Simulation summary

[r2SCAN] Au2CoGeS4 (Pmn2_1, #31), FM ordering: magnetic moment = 0.4 μ_B/atom
[r2SCAN] dicalcium cuprate (Ca2CuO3) (Immm, #71), under 5 GPa pressure: calculated E_g = 0.0 eV [experiment: Ca2CuO3 (Immm) at ambient pressure: band gap 1.7 eV (electron spectroscopy)]
[HSE06] AgYF4 (P4/mmm, #123), constrained to the AgSbF4 lattice: calculated E_g = 4.8 eV
[r2SCAN+D4+SOC] C2P2O6S2 (C2/c, #15), under 6 GPa pressure: calculated minimum vertical band gap = 1.974 eV
[r2SCAN] Ga6AlN2P5 (Cm, #8): calculated minimum vertical band gap = 1.287 eV
[TPSSh] MgCd3S2Se2 (R3m, #160), under biaxial strain of +3% in the (0001) plane, other dimensions fixed: calculated minimum vertical band gap = 1.166 eV
[r2SCAN] PtPdV6Si4 (Pm, #6): formation energy = -0.5 eV atom⁻¹
[PBEsol] CuNiPt2 (P-1, #2): density of states N(E) averaged over approximately E_F ± 0.2 eV = 1.288 states/eV per atom, spin polarization ratio near the Fermi energy = -19.75 %, maximum site-projected spin moment = 0.466 μ_B
[PET-OMAD-S (machine-learned potential)] Ca5Ag4Al (P4/mmm): volume per atom = 24 Å3/atom
[r2SCAN] Rb4HfSe4 (I-42m, #121): volume per atom = 50 Å3/atom
[LDA] Hf2Ga3Si (Fddd, #70) (remark: doubtful: it includes the strain energy of another functional's geometry): formation energy = -0.3 eV atom⁻¹
[LDA] Y3La3Ta2O14 (C2): calculated E_g = 3.6 eV
[DD-r2SCANH] C6H9N3S2 (P21): calculated E_g = 4.0 eV
[rev-vdW-DF2] SiBi4Te7 (P-3m1, #164): formation energy = -0.2 eV atom⁻¹
[PBEsol] Mg3BeZn2S6 (Cm, #8): calculated minimum vertical band gap = 2.956 eV
[LDA] lithium carbodiimide (Li2CN2) (I4/mmm, #139), -1% isotropic strain within the (001) plane: effective mass of electrons = 0.68 m₀